Calculated properties

1. Cs2MgH4 (I4/mmm, tetragonal): GGA-PBEsol volume 18.7 Å^3/atom [measured: Cs2MgH4 (Pnma): volume = 23.59 Å³/atom (diffraction)]